a hybrid's calculation of manganese's light (HSE06 ΔSCF on r2SCAN+U's structure, scaled to measurement) predicts that Zn3Sb2O3F6 in I-43m has a Mn²⁺ emission energy of 2.48 eV.

r2SCAN gives CrTi4N5 in C2/m a bulk modulus B of 288 GPa.

r2SCAN+rVV10 predicts that Rb2Ba2Te3 in I213 has a bulk modulus B of 25 GPa.

r2SCAN+rVV10 predicts that Ba2NaPI2 in P-3m1 has a density of 4.28 g cm⁻³, a signed distance to the hull of all other phases (positive above) of 3 meV atom⁻¹ and a cohesive energy (E_coh) of 3.63 eV/atom.

r2SCAN predicts that kyawthuite (BiSbO4) in C2/c has a density of 8.30 g cm⁻³, a signed distance to the hull of all other phases (positive above) of -72 meV atom⁻¹ and a cohesive energy (E_coh) of 4.18 eV/atom.

r2SCAN gives Ru4Ta3Ca in Im-3m a density of 12.73 g cm⁻³, a signed distance to the hull of all other phases (positive above) of 135 meV atom⁻¹, a cohesive energy (E_coh) of 6.62 eV/atom and a DOS at E_F of 0.48 per eV per atom.

r2SCAN+rVV10 gives GaIn5Pt3Cs in Pmmn a total magnetic moment per atom of 0.00 μB/atom.

B3LYP predicts that Zn8Be8Ge15OsN32 in P-4 has a heat of formation of -0.31 eV/atom.

r2SCAN predicts that Al4Zr8C7S5 in P3m1 has a density of 5.00 g cm⁻³, a signed distance to the hull of all other phases (positive above) of 116 meV atom⁻¹, a cohesive energy (E_coh) of 6.41 eV/atom and a DOS at E_F of 0.41 per eV per atom.

r2SCAN predicts that Ni7Th in P-3m1 has an atomic volume of 12.9 Å^3/atom.

r2SCAN predicts that a (110) slab of Au5AgCu6 in C2/m has a work function φ of 4.67 eV.

r2SCAN predicts that HgAuRe2Ti3 in P4/mmm has a calculated VBM–CBM gap of 0.00 eV.